formula & symmetry & system & functional & ionization energy [eV] & measured \\
\hline
BeAl2Ta2O9 & R-3c & (01-12) surface & DFT-r2SCAN & 7.7 & - \\
La3Ga5O12 & Ia-3d & (110) surface & DFT-r2SCAN & 6.2 & - \\
Rb$_{6}$Cr$_{7}$Te$_{10}$ & Amm2 & (010) facet & DFT-r2SCAN & 3.1 & - \\
SrCu$_{2}$S$_{2}$ & P$\bar{3}$m1 & (01$\bar{1}$1) facet & DFT-r2SCAN & 3.5 & - \\
Ga$_{4}$Al$_{2}$Sb$_{5}$As & P3m1 & (11$\bar{2}$0) facet & r2SCAN+rVV10 & 5.0 & - \\
Ag$_{2}$NbSbO$_{6}$ & R$\bar{3}$ & (01$\bar{1}$8) facet & DFT-r2SCAN & 6.4 & - \\
ZnAl2SnN4 & Pc & (010) surface & DFT-r2SCAN & 5.6 & - \\
monoclinic SrCrO$_{4}$ & - & (110) facet, ISPIN = 1 & DFT-r2SCAN & 7.4 & - \\
ecandrewsite (ZnTiO$_{3}$) & - & (0001) facet & DFT-r2SCAN & 6.6 & - \\
BeMoO$_{4}$ & P3$_{1}$21 & (10$\bar{1}$2) facet & DFT-r2SCAN & 8.0 & - \\
orthorhombic GeS & - & (100) facet & r2SCAN+D4 & 5.0 & GeS (orthorhombic (GeS-type, Pnma)): ionisation energy 5.7 eV (photoemission) \\
Ca$_{2}$LuO$_{2}$N & I4/mmm & (001) facet & DFT-r2SCAN & 1.8 & - \\